First-principles data

When Sb2O4Se [C2/m] (at 6 GPa) is calculated with DFT (PBEsol), the unit-cell edge length a is 8.916 angstrom and the D_calc is 4.546 g/cm3.
We ran r2SCAN meta-GGA on germanium disulphide [Pa-3] and found that its D(E) averaged from about 0.4 eV below to about 0.4 eV above EF is 0.345 states/eV per atom.
When PbTiO3 (P4mm) is measured, the electronic permittivity is 6.25 and the refractive index is 2.668 (ceramic, at 633 nm, 300 K, ellipsometry). We ran DFT (PBEsol) on tetragonal lead titanium oxide and found that its lowest optical-branch frequency at the BZ center (negative for an imaginary mode) is 89.28 1/cm, its average ε∞ is 7.190, its directionally averaged long-wavelength refractive index is 2.681 and its ne − no is -0.111.
When Ca2SeTe [R3m] is calculated with AM05, the heat of formation is -1.52 eV/atom.